{"formula": "rock-salt columbium carbide", "lab value": "volume 11.16 Å³/atom (diffraction)", "xc": "r2SCAN", "volume [Å3/atom]": 11.2}
{"formula": "Sn2Si4C3Ge3", "sg": "Cm", "xc": "PBEsol", "ΔH_f [eV atom⁻¹]": 0.37}